C12: theory against experiment

### gadolinium iron garnet (Gd3Fe5O12)
| source | value | notes |
|---|---|---|
| expt. | 125 GPa | garnet, 298 K |
| r2SCAN meta-GGA | 114.5 GPa | calculated |
| PET-OMat-S (machine-learned potential) | 98.23 GPa | calculated |

### brucite Mg(OH)2 (P-3m1)
| source | value | notes |
|---|---|---|
| expt. | 44.4 GPa | brucite (CdI2-type, trigonal), single crystal, 300 K, Brillouin spectroscopy |
| DFT-LDA | 54.4 GPa | calculated |
| BLYP | 38.4 GPa | calculated |
| DFT (PBE) | 42.3 GPa | calculated |
| r2SCAN meta-GGA | 48.4 GPa | calculated |
| DFT (PBEsol) | 47.3 GPa | calculated |

### urea (CH4ON2) (P-421m)
| source | value | notes |
|---|---|---|
| expt. | 10.7 GPa | 293 K, adiabatic constants |
| r2SCAN+rVV10 | 19 GPa | calculated |

### Mg2Pb (Fm-3m)
| source | value | notes |
|---|---|---|
| expt. | 22.1 GPa | - |
| DFT (PBE) | 22.7 GPa | calculated |
| PET-OMAD-S (machine-learned potential) | 25.82 GPa | calculated |
| PBE0 | 23.9 GPa | calculated |
| HSE06 hybrid DFT | 23.5 GPa | calculated |
| r2SCAN meta-GGA | 23.51 GPa | calculated |

### wakefieldite (YVO4)
| source | value | notes |
|---|---|---|
| expt. | 48.9 GPa | - |
| DFT (PBEsol) | 50.62 GPa | calculated |
| HSE06 hybrid DFT | 47.57 GPa | calculated |
| MACE-MPA-0 (machine-learned potential) | 55.13 GPa | calculated |
| r2SCAN meta-GGA | 50.51 GPa | calculated |
| PET-OMAD-S (machine-learned potential) | 49.78 GPa | calculated |

### apatite Ca5(PO4)3F
| source | value | notes |
|---|---|---|
| expt. | 46 GPa | fluorapatite, 298 K |
| expt. | 44.5 GPa | fluorapatite, sonic velocity |
| DFT (PBE) | 36.6 GPa | calculated |
| r2SCAN meta-GGA | 49.2 GPa | calculated |
| HSE06 hybrid DFT | 40.5 GPa | calculated |
| SCAN | 52.8 GPa | calculated |
| BEEF-vdW | 35.6 GPa | calculated |

### face-centered tetragonal In
| source | value | notes |
|---|---|---|
| expt. | 39.5 GPa | single crystal, 293 K |
| DFT-LDA | 44.29 GPa | calculated |
| optB86b-vdW | 22.8 GPa | calculated |
| DFT (PBEsol) | 40.1 GPa | calculated |
| DFT (PBE) | 30.42 GPa | calculated |
| r2SCAN meta-GGA | 40.89 GPa | calculated |

### CsCl-type LaAg (Pm-3m)
| source | value | notes |
|---|---|---|
| expt. | 43.2 GPa | 270 K, elastic constant measurement |
| HSE06 hybrid DFT | 40.9 GPa | calculated |
| optB88-vdW | 48.94 GPa | calculated |
| DFT (PBEsol) | 53.6 GPa | calculated |
| RPBE | 38.6 GPa | calculated |
| r2SCAN meta-GGA | 46.7 GPa | calculated |

### hexagonal close-packed Lu
| source | value | notes |
|---|---|---|
| expt. | 32 GPa | hcp, single crystal, 300 K |
| PBE0 | 34 GPa | calculated |
| optB88-vdW | 29.4 GPa | calculated |
| HSE06 hybrid DFT | 32.8 GPa | calculated |
| OFR2 | 31.5 GPa | calculated |
| r2SCAN meta-GGA | 33.1 GPa | calculated |

### rock-salt SnTe (Fm-3m)
| source | value | notes |
|---|---|---|
| expt. | 7.5 GPa | 298 K |
| expt. | 2.1 GPa | 298 K |
| PET-OMAD-S (machine-learned potential) | 3.7 GPa | calculated |
| rev-vdW-DF2 | 0.6 GPa | calculated |
| PBE0 | 2.2 GPa | calculated |
| DFT (PBE) | 3.21 GPa | calculated |
| DFT (PBEsol) | 2.2 GPa | calculated |

### panichiite ((NH4)2SnCl6)
| source | value | notes |
|---|---|---|
| expt. | 9.5 GPa | cubic, single crystal, 292 K |
| r2SCAN+rVV10 | 13.8 GPa | calculated |

### pyrochlore Ho2Ti2O7
| source | value | notes |
|---|---|---|
| expt. | 116.1 GPa | single crystal, resonant ultrasound spectroscopy |
| r2SCAN meta-GGA | 128 GPa | calculated |